First-principles data

r2SCAN predicts that Co1 Fe1 Ni1 Pd1 [P2/m, No. 10] has a theoretical E_gap of 0.0 eV.
vdW-DF2 predicts that Cd1 Pb3 Sn1 Te5 [Cm, No. 8] has a theoretical E_gap of 0.4 eV.
vdW-DF2 gives Co5 Ir4 [I4/mmm, No. 139] a theoretical E_gap of 0.0 eV.
As measured, SnSSe (alloy, P-3m1) has a band gap of 1.59 eV (nanostructure, diffuse reflectance). LAK predicts that a sheet of SnSSe [P63mc] (1 layer) has a theoretical E_gap of 1.6 eV.